Simulation summary

NiPt intermetallic [R3̄m] was studied in DFT-PBE, where its crystallographic density D_x equals 15.54 g cm⁻³, its average nearest-neighbor distance equals 2.641 Å, its cell parameter a equals 2.714 Å, its c-axis length equals 12.76 Å and its mean Pt-site bond distance (CN = 12) equals 2.677 Å.
KYAlTaO₆ [P4mm] was studied in DFT-PBE (remark: doubtful), where its harmonic mean of the directional hole effective masses equals 1.892 m0.
Within DFT-PBEsol, VN (vanadium nitride) [Fm3̄m] (using the NbN cell parameters) is found to have a D(E) averaged from about 0.2 eV below to about 0.2 eV above E_F of 1.268 states/eV per atom, a Fermi-surface average of v_F of 2.939 10⁵ m/s, a spin polarisation of the electronic states near the Fermi level of 44.96 % and a highest spin magnetic moment among all atomic sites of 0.714 μB.
Within DFT (LDA), Mo3VS8 [Pmm2] (remark: doubtful: it includes the strain energy of another functional's geometry) is found to have a formation energy per atom of -1.08 eV atom⁻¹.
Within HSE06@PBE, CdS (cadmium sulfide) [P6₃mc] is found to have a calculated minimum vertical band gap of 2.063 eV. Experimentally, CdS (sphalerite, F-43m) has a band gap of 2.4 eV.
CdSnO₂ (cadmium tin oxide) [P2₁/m] (under 2 GPa pressure) was studied in DFT (r2SCAN), where its electron band mass equals 0.38 m0.
ordered NiSi₀.₇₅Ge₀.₂₅ [Pm] (biaxially strained by -1.2% in the (010) plane) was studied in MACE-MPA-0 (machine-learned potential), where its volume equals 12.4 Å³/atom.
Within DFT (r2SCAN), Y₃Au₃Sb₄ (yttrium gold antimonide) [I4̄3d] (biaxially strained by -1.2% in the (001) plane) is found to have a calculated VBM–CBM gap of 0.74 eV.
H3AlS3 [P212121] was studied in DFT-PBE, where its crystallographic density D_x equals 2.068 g cm⁻³, its average nearest-neighbor distance equals 1.527 Å, its cell parameter a equals 6.565 Å, its b lattice parameter equals 6.582 Å, its c-axis length equals 9.380 Å and its average S-site bond length (first coordination sphere) equals 1.378 Å.
TaWMo₂Se₈ (tantalum tungsten molybdenum selenide) [Cm] (+2.25% uniaxial deformation along [001]) was studied in GFN1-xTB (tight binding), where its D(E) averaged from about 0.4 eV below to about 0.4 eV above E_F equals 0.302 states/eV per atom, its strain energy E_s equals 4.100 meV per atom and its uniaxial normal stress (compression negative) equals 3.036 GPa.
Within PET-OMat-S (machine-learned potential), Ga₄N₃As [Pmm2] is found to have a volume of 14.1 Å³/atom.
bixbyite indium oxide [Ia3̄] was studied in PET-OMAD-S (machine-learned potential), where its volume equals 13.2 Å³/atom. As measured, it has a volume of 12.94 Å³/atom (diffraction).
Within DFT-PBEsol, BaSrZr2O6 [Amm2] (-1.5% biaxial strain in the (100) plane) is found to have a strain energy E_s of 7.837 meV per atom and a half-trace of the in-plane stress tensor (compression negative) of -5.709 GPa.
InB₃As₄ [P4̄3m] was studied in GFN1-xTB (tight binding) (remark: without LO-TO splitting), where its highest-frequency Γ mode without LO–TO splitting equals 577 1/cm.
La₃Mn₂O₇ (lanthanum manganese oxide) [Cmcm] was studied in DFT (r2SCAN), where its net magnetic moment μ equals 0.75 μ_B/atom.
Within DFT-PBEsol, PtPdGe₂ (platinum palladium germanide) [P2₁/m] (-3% uniaxial deformation along [010]) is found to have a calculated VBM–CBM gap of 0.00 eV.
Within DFT-PBEsol, CoNiB (cobalt nickel boride) [Ima2] is found to have a D(E) averaged from about 0.2 eV below to about 0.2 eV above E_F of 1.051 states/eV per atom, a spin polarisation of the electronic states near the Fermi level of -27.56 % and a highest spin magnetic moment among all atomic sites of 0.280 μB.
Within DFT-PBE, Na₂Be₃S₄ (sodium beryllium sulfide) [P6̄m2] (remark: doubtful; without LO-TO splitting) is found to have a highest-frequency Γ mode without LO–TO splitting of 774 1/cm.
Sn₅CdO₆ (tin cadmium oxide) [Cm] was studied in DFT (r2SCAN) (remark: doubtful), where its harmonic mean of the directional hole effective masses equals 1.455 m0.
Within DFT (r2SCAN), La₅Pb₃ intermetallic [P6₃/mcm] is found to have a D(E) averaged from about 0.4 eV below to about 0.4 eV above E_F of 0.870 states/eV per atom.
Within MACE-MPA-0 (machine-learned potential), Ba₂HfRuO₆ (barium hafnium ruthenium oxide) [Fm3̄m] ([001] axis strained by +1.5%, remaining dimensions unchanged) is found to have a strain energy E_s of 2.709 meV per atom and a uniaxial normal stress (compression negative) of 3.999 GPa.
CaOsS3 [Pm-3m] was studied in DFT-PBE, where its calculated VBM–CBM gap equals 0.00 eV.
YZnSn [Ima2] was studied in SevenNet-0 (machine-learned potential) (remark: doubtful: it relaxed to a cell whose proportions differ from the given one's by over 8%; without LO-TO splitting), where its highest-frequency Γ mode without LO–TO splitting equals 186 1/cm.
Within DFT-PBEsol, LaBiFe₂O₆ (lanthanum bismuth iron oxide) [R32] (under biaxial strain of -2.4% in the (0001) plane, other dimensions fixed) is found to have a net magnetic moment μ of 0.53 μ_B/atom.
Within PET-MAD-S 1.6 (machine-learned potential), ordered Cd₀.₅Hg₀.₅S [P3m1] (+2% uniaxial deformation along [0001]) is found to have a wavenumber of the lowest-lying optical phonon at the Brillouin zone centre (negative if imaginary) of 32.09 1/cm.
YAlO₃ (yttrium orthoaluminate) [R3̄c] (under biaxial strain of +3% in the (0001) plane, other dimensions fixed) was studied in DFT-PBE, where its strain energy E_s equals 27.23 meV per atom and its half-trace of the in-plane stress tensor (compression negative) equals 13.57 GPa.
Within DFT (LDA), SnGeSi2O8 [C2] (-2.4% biaxial strain in the (100) plane) is found to have a volume of 12.6 Å³/atom.
Within rev-vdW-DF2, Nb₄Se₃ (niobium selenide) [R3̄m] (using the Bi₄Se₃ cell parameters) is found to have a calculated VBM–CBM gap of 0.00 eV.
CoFe intermetallic [Cmmm] (+3% uniaxial deformation along [100]) was studied in DFT-PBEsol, where its longest Fe bond length in the first coordination shell equals 2.444 Å and its mean transverse strain ε_trans equals -1.122 %.
Within DFT-PBE, Cr₆SiAs [Pm3̄] (remark: doubtful) is found to have a volume of 11.7 Å³/atom.
Within DFT (LDA), 2H-aluminum phosphide (+2% uniaxial deformation along [112̄0]) is found to have a calculated minimum vertical band gap of 2.162 eV. Experimentally, unstrained AlP (zincblende, F-43m) has a smallest direct gap of 3.62 eV (298 K).
Within EAM (force field), Bh CoPt (remark: without LO-TO splitting) is found to have a highest-frequency Γ mode without LO–TO splitting of 269 1/cm.